{"formula": "K2H2Po", "sg": "C2/c", "xc": "r2SCAN+rVV10", "volume [A^3/atom]": 28.5}
{"formula": "CoNi3Zn", "sg": "P2_1/m", "xc": "r²SCAN", "volume [A^3/atom]": 11.0}
{"formula": "Sc6GeSi2Se3", "sg": "C2/m", "xc": "r²SCAN", "volume [A^3/atom]": 20.7}
{"formula": "YGa3Al2", "sg": "P-3m1", "xc": "r²SCAN", "volume [A^3/atom]": 18.5}
{"formula": "BaYCuTeSe2", "sg": "Cmcm", "xc": "r2SCAN+rVV10", "volume [A^3/atom]": 28.0}
{"formula": "C14H34N12O12S4", "sg": "P-1", "xc": "r2SCAN+rVV10", "volume [A^3/atom]": 8.9}
{"formula": "Sr4IrSn8", "sg": "Pmm2", "xc": "r²SCAN", "volume [A^3/atom]": 30.0}
{"formula": "arsenic monosulfide (AsS)", "sg": "Pbcn", "xc": "r2SCAN+rVV10", "volume [A^3/atom]": 22.3, "observed": "AsS (P21/c): volume 25.03 Å³/atom (293 K, diffraction)"}
{"formula": "LiUI4Cl2", "sg": "C2", "xc": "r2SCAN+rVV10", "volume [A^3/atom]": 36.4}
{"formula": "TaCrCo", "sg": "Amm2", "xc": "r²SCAN", "volume [A^3/atom]": 13.2}
{"formula": "IrGa2", "sg": "Cmcm", "xc": "r²SCAN", "volume [A^3/atom]": 15.3, "observed": "volume 15.32 Å³/atom (diffraction)"}
{"formula": "Ta4MoS8", "sg": "P-3m1", "xc": "r2SCAN+rVV10", "volume [A^3/atom]": 18.0}
{"formula": "WMoRuPt", "sg": "Pmmm", "xc": "r²SCAN", "volume [A^3/atom]": 14.9}
{"formula": "Ca3AuZn2", "sg": "P4/mmm", "xc": "r²SCAN", "volume [A^3/atom]": 24.0}
{"formula": "Cu2ZrSe2S", "sg": "C2/m", "xc": "r²SCAN", "volume [A^3/atom]": 20.0}
{"formula": "TlEu2Br6", "sg": "P-31m", "xc": "r2SCAN+rVV10", "volume [A^3/atom]": 37.3}